Crystal	Space group	experiment	Theory	Rigidity modulus μ of the isotropic aggregate [GPa]	Isotropic Young's modulus [GPa]	Isotropic Poisson's ratio	Stiffness matrix element C11 [GPa]	Stiffness matrix element C12 [GPa]	Stiffness matrix element C13 [GPa]
AlB2-type CrB2	P6/mmm	shear modulus = 175 GPa (single crystal, 300 K, rectangular parallelepiped resonance), Young's modulus = 540 GPa, Poisson's ratio = 0.207 (300 K, Hill average of measured elastic constants), C11 = 583.7 GPa (single crystal, 300 K, rectangular parallelepiped resonance), C12 = 117.3 GPa (single crystal, 300 K, rectangular parallelepiped resonance), C13 = 119.7 GPa (single crystal, 300 K, rectangular parallelepiped resonance)	BEEF-vdW	191	456	0.192	597	123	102
1T-TiSe2	P-3m1	C11 = 120 GPa (trigonal, single crystal, inelastic neutron scattering), C12 = 42 GPa (trigonal, single crystal, inelastic neutron scattering)	rVV10	23.1	57.8	0.254	106	26.4	18.2
AlB2-type titanium diboride	P6/mmm	shear modulus = 259 GPa (hexagonal, average shear modulus), Young's modulus = 560 GPa (298 K), Poisson's ratio = 0.11 (ceramic, hot pressed), C11 = 690 GPa (single crystal), C12 = 56.5 GPa (single crystal, 300 K, rectangular parallelepiped resonance), C13 = 99 GPa (hexagonal)	SCAN	269	603	0.119	685	66.9	107
tetragonal Pb2CsBr5	-	-	HSE06	7.15	17.8	0.242	25.4	15.3	5.3
cubic potassium iodide (KI)	Fm-3m	shear modulus = 6.21 GPa, Young's modulus = 15 GPa (polycrystal, 298 K), Poisson's ratio = 0.3, C11 = 27.1 GPa (ultrasonic pulse technique), C12 = 4.3 GPa (cubic, single crystal, 298 K)	revPBE+D3	6.14	15.8	0.282	32.7	1.8	1.8
Ti2GaN	P63/mmc	-	r2SCAN+rVV10	123	299	0.216	333	84.0	109
hcp dysprosium	-	shear modulus = 24.7 GPa (CRC handbook value), Young's modulus = 63 GPa (293 K), Poisson's ratio = 0.247 (polycrystal, 295 K), C11 = 74.66 GPa (hexagonal, single crystal, 298 K), C12 = 25.5 GPa (single crystal), C13 = 21.8 GPa (hexagonal, single crystal, 298 K)	BLYP	22.6	56.7	0.255	64.8	19.4	26.2
chalcopyrite CdSnAs2	I-42d	Young's modulus = 75 GPa	r2SCAN	25.8	66.9	0.297	77.8	43.5	44.3